DFT results

* Co<sub>3</sub>Nb<sub>2</sub>Pt (R-3m), uniaxial strain ε = -1% along [1-100]: DFT (r2SCAN) average volume per atom 13.4 Å3/atom
* MgYNi4 (F-43m): mBEEF average volume per atom 13.9 Å3/atom
* Ag<sub>3</sub>AlLa<sub>2</sub>Sn<sub>4</sub> (P-4m2): DFT (r2SCAN) average volume per atom 24.6 Å3/atom
* S<sub>5</sub>Sn<sub>3</sub>Te (P3m1): r2SCAN+rVV10 average volume per atom 24.5 Å3/atom
* CGeSiSn (I2<sub>1</sub>2<sub>1</sub>2<sub>1</sub>), uniaxial strain ε = +2% along [010]: DFT (r2SCAN) average volume per atom 18.1 Å3/atom
* BiCa<sub>2</sub>HfO<sub>6</sub> (R3): MACE-MPA-0 (machine-learned potential) average volume per atom 14.4 Å3/atom
* C<sub>8</sub>H<sub>4</sub>Cl<sub>2</sub>N<sub>2</sub> (C2/c), at p = 8 GPa: r2SCAN+D3(BJ) average volume per atom 9.2 Å3/atom; vs experiment: C8H4Cl2N2 (C2/c) at ambient pressure: volume 12.25 Å³/atom (120 K, diffraction)
* C<sub>6</sub>H<sub>9</sub>FO<sub>4</sub> (P2<sub>1</sub>2<sub>1</sub>2<sub>1</sub>): rVV10 average volume per atom 8.6 Å3/atom; vs experiment: volume 8.98 Å³/atom (150 K, diffraction)
* NaRuS<sub>2</sub> (P-3m1): r2SCAN-L average volume per atom 17.7 Å3/atom
* Al<sub>5</sub>Co<sub>2</sub>Ni<sub>2</sub>Rh (Amm2), (010)-plane biaxial strain: -1%: DFT (PBEsol) average volume per atom 11.7 Å3/atom
* SrTiNiAs2 (F222): MACE-MPA-0 (machine-learned potential) average volume per atom 20.6 Å3/atom
* CrMn2Co (Fm-3m), +1.6% biaxial strain in the (110) plane: DFT (LDA) (remark: doubtful) average volume per atom 10.9 Å3/atom
* monoclinic benzene (C6H6) (P21/c), +1.5% biaxial strain in the (001) plane: rVV10 average volume per atom 9.3 Å3/atom; vs experiment: unstrained C6H6 (P21/c): volume 8.31 Å³/atom (120 K, diffraction)
* As<sub>2</sub>GaIn<sub>3</sub>Sb<sub>2</sub> (Pmm2): DFT (r2SCAN) average volume per atom 30.3 Å3/atom
* KHg4Bi3 (P4/mmm): PET-OMat-S (machine-learned potential) average volume per atom 34.1 Å3/atom
* C<sub>7</sub>GeSi<sub>6</sub> (Imm2): DFT (r2SCAN) average volume per atom 10.5 Å3/atom
* C12H8Br2AgN4 (P-1): rVV10 average volume per atom 12.4 Å3/atom
* Y3MnAl3Sn2 (P-62m): MACE-MPA-0 (machine-learned potential) average volume per atom 22.1 Å3/atom
* CoNiPt<sub>6</sub> (P4/mmm): DFT (r2SCAN) average volume per atom 14.4 Å3/atom
* CaF<sub>6</sub>Ge (P-31c): DFT (PBEsol) average volume per atom 14.1 Å3/atom
* FeSn<sub>4</sub> (P4/mcc), (001)-plane biaxial strain: +1.5%: DFT (PBEsol) average volume per atom 22.3 Å3/atom
* CoSSeTi<sub>3</sub>Zr<sub>3</sub> (P-6): DFT (LDA) average volume per atom 15.9 Å3/atom
* LaSF (lanthanum fluorosulfide) (P6<sub>3</sub>/mmc): DFT (LDA) average volume per atom 18.4 Å3/atom; vs experiment: LaSF (P4/nmm): volume 18.96 Å³/atom (diffraction)
* CoNiSi<sub>2</sub>Zr<sub>2</sub> (C2/m), uniaxial strain ε = -1.5% along [100]: DFT (PBEsol) average volume per atom 14.3 Å3/atom